{"compound": "monoclinic ordered Hf₀.₄Ti₀.₆N", "space_group": "C2/m", "system": "biaxially strained by +2% in the (001) plane", "method": "PET-MAD-S 1.6 (machine-learned potential)", "V/N [Å^3/atom]": 10.8}
{"compound": "orthorhombic MnCd₂S₃", "space_group": "Imm2", "system": "uniaxial strain ε = +1.5% along [010]", "method": "CHGNet 0.3.0+D3(BJ) (machine-learned potential)", "V/N [Å^3/atom]": 23.6}
{"compound": "tetragonal BaFCl", "space_group": "P4/nmm", "system": "biaxially strained by +0.75% in the (001) plane", "experiment": "unstrained BaFCl (P4/nmm): volume = 23.56 Å³/atom (diffraction)", "method": "GGA-PBEsol", "V/N [Å^3/atom]": 22.6}
{"compound": "ZrTaSiGe", "space_group": "Pmm2", "method": "PET-MAD-S 1.6 (machine-learned potential)", "V/N [Å^3/atom]": 17.5}
{"compound": "CdZnSSe", "space_group": "P3m1", "system": "+1% biaxial strain in the (0001) plane", "method": "Stillinger-Weber (force field)", "V/N [Å^3/atom]": 23.9}
{"compound": "monoclinic ordered SnS₁.₅Se₀.₅", "space_group": "Cm", "method": "r²SCAN+D3(BJ)", "V/N [Å^3/atom]": 23.9}
{"compound": "orthorhombic PtCoGeSi", "space_group": "Pmn2₁", "method": "GGA-PBEsol", "V/N [Å^3/atom]": 13.9}
{"compound": "monoclinic Si₂GeO₆", "space_group": "C2", "system": "uniaxial strain ε = +1% along [010]", "method": "rigid-ion Morse (force field)", "V/N [Å^3/atom]": 13.9}